crystal, symmetry, case, theory, remark, highest optical phonon frequency at Γ [cm-1], observed
titania(B), -, at 4 GPa, DFT (PBE), without LO-TO splitting, 840, "TiO2 (C2/m): highest zone-centre phonon 857 cm⁻¹ (nanostructure, Raman spectroscopy)"
AlIn3PSb3, R3m, -, DFT-LDA, without LO-TO splitting, 356, -
cubic perovskite RbZnF3, Pm-3m, +2% biaxial strain in the (110) plane, DFT (PBE), without LO-TO splitting, 339, -
SnNbBa2O6, I4/m, -, MACE-MPA-0 (machine-learned potential), without LO-TO splitting, 410, -
Pb4As2O, I4/mmm, -, MACE-MPA-0 (machine-learned potential), without LO-TO splitting, 143, -
half-Heusler PtGdSb, -, -, CHGNet 0.3.0 (machine-learned potential), without LO-TO splitting, 99, -
MoTiHf2Si4, Pmmm, -, PET-OMAD-S (machine-learned potential), without LO-TO splitting, 382, -
PbTaSe2, P-6m2, "-3% uniaxial strain along [11-20], other dimensions held", r2SCAN meta-GGA, without LO-TO splitting, 285, -
zinc-blende CdSe, F-43m, -, r2SCAN meta-GGA, without LO-TO splitting, 164, "zone-centre TO phonon 169 cm⁻¹ (zincblende, 300 K)"
ordered ZnS0.5Se0.5, P3m1, +2% uniaxial strain along [11-20], DFT-LDA, without LO-TO splitting, 315, -
InAuN2, R-3m, -, PET-MAD-S 1.6 (machine-learned potential), without LO-TO splitting, 377, -
ordered AlTe0.25Se0.25S0.5, P3m1, -, PET-MAD-S 1.6+D3(BJ) (machine-learned potential), without LO-TO splitting, 460, -
ZnTiSr2O6, P4/mmm, -, MACE-MPA-0 (machine-learned potential), without LO-TO splitting, 601, -
double perovskite MoZnBa2O6, -, at 16 GPa, DFT (PBE), without LO-TO splitting, 828, "MoZnBa2O6 (Fm-3m) at ambient pressure: highest zone-centre phonon 785 cm⁻¹ (powder, Raman)"
rock-salt ZrN, Fm-3m, -, DFT (PBEsol), without LO-TO splitting, 501, -
rocksalt scandium mononitride, Fm-3m, -1% biaxial strain in the (001) plane, DFT (PBEsol), without LO-TO splitting, 336, "ScN (Fm-3m): highest zone-centre phonon 340.7 cm⁻¹ (film, spectroscopic ellipsometry)"
B1 sodium bromide, -, at 6 GPa, DFT (PBE), without LO-TO splitting, 193, "NaBr (Fm-3m): highest zone-centre phonon 135 cm⁻¹ (film, far-infrared transmission)"
Li2NaF3, P2/m, -, DFT (PBEsol), without LO-TO splitting, 544, -
Cu2O, Pn-3m, +0.8% biaxial strain in the (110) plane, rigid-ion Morse (force field), without LO-TO splitting, 702, "unstrained Cu2O (cuprite, Pn-3m): highest zone-centre phonon 605 cm⁻¹ (single crystal, infrared reflectance with Kramers-Kronig transformation)"
MoNb, Cmmm, -, r2SCAN meta-GGA, without LO-TO splitting, 247, -
ZnSrF4, Cmc21, -, DFT (PBEsol), without LO-TO splitting, 467, -
Cd2HgSe3, I-4m2, -, Stillinger-Weber (force field), without LO-TO splitting, 252, -
Zn3STe2, P3m1, -, Stillinger-Weber (force field), without LO-TO splitting, 409, -
CaH2O2, -, sheet, r2SCAN meta-GGA, without LO-TO splitting, 3879, -
InYN2, P3m1, -, PET-OMAD-S (machine-learned potential), without LO-TO splitting, 534, -
rubidium cadmium trifluoride (RbCdF3), Pm-3m, on the lattice of CsCdF3, DFT (PBE), without LO-TO splitting, 345, -
CuMgP, Pnma, "+2% biaxial strain in the (100) plane, other dimensions held", SevenNet-l3i5 (machine-learned potential), without LO-TO splitting, 278, -
ordered Sr0.5Ca0.5Ag2O2, C2, -, MACE-MPA-0 (machine-learned potential), without LO-TO splitting, 498, -
rutile-type nickel difluoride, -, +3% biaxial strain in the (001) plane, DFT (PBEsol), doubtful; without LO-TO splitting, 385, -
Al2Ni, P-3m1, +0.5% biaxial strain in the (0001) plane, r2SCAN meta-GGA, without LO-TO splitting, 369, -
IrLiCs2C6N6, Fm-3m, +3.6% biaxial strain in the (001) plane, DFT (PBEsol), without LO-TO splitting, 2219, -
GeSi2O6, C2, -, DFT (PBE), without LO-TO splitting, 1092, -